At the DFT-HSE06 level, ScSeCl (Pmmn) shows a calculated bandgap energy of 2.29 eV. At the DFT-HSE06 level, SrMgAsH (P3m1) shows a calculated bandgap energy of 2.30 eV. At the DFT-r2SCAN level, LaIr₃Be₂ (P6/mmm) shows a calculated bandgap energy of 0.00 eV. According to DFT-HSE06, Ba₂BiBr (R3̄m) has a calculated bandgap energy of 1.30 eV. Measurements on CaGaSi (phase not stated) find a band gap of 0 eV (a metal, no gap). At the DFT-PBEsol level, CaGaSi (P-6m2) shows a calculated bandgap energy of 0.00 eV. At the r2SCAN+rVV10 level, Ag₂InS₂Cl (Cmc2₁) shows a calculated bandgap energy of 1.10 eV. According to DFT-r2SCAN, YIrAl (Pnma) has a calculated bandgap energy of 0.00 eV. According to r2SCAN+rVV10, Cs₂TiAs₂ (Ibam) has a calculated bandgap energy of 0.52 eV. At the DFT-r2SCAN level, TbTl₇ (Fm3̄m) (remark: 4f levels left out) shows a calculated bandgap energy of 0.00 eV. In the lab, RbIO3 (R3m) shows a band gap of 4.0 eV (powder). At the GW (G0W0@r2SCAN) level, RbIO₃ (Cc) (start: r²SCAN) shows a calculated bandgap energy of 5.88 eV. At the r2SCAN+D4 level, GaSeBr₄Cl₃ (R3m) shows a calculated bandgap energy of 2.29 eV. According to DFT-HSE06, RbBa2Nb3O10 (P4/mmm) has a calculated bandgap energy of 2.81 eV. At the DFT-HSE06 level, Ag₃PSe₄ (Pmn2₁) shows a calculated bandgap energy of 1.41 eV. According to DFT-r2SCAN, Ca₃PbSn₂ (Cmcm) has a calculated bandgap energy of 0.00 eV. According to evGW0, ordered Hf₀.₅Zr₀.₅SeS₂ (Pm) has a calculated bandgap energy of 1.45 eV. According to r2SCAN+rVV10, SnP₂O₇ (R3̄) has a calculated bandgap energy of 5.14 eV.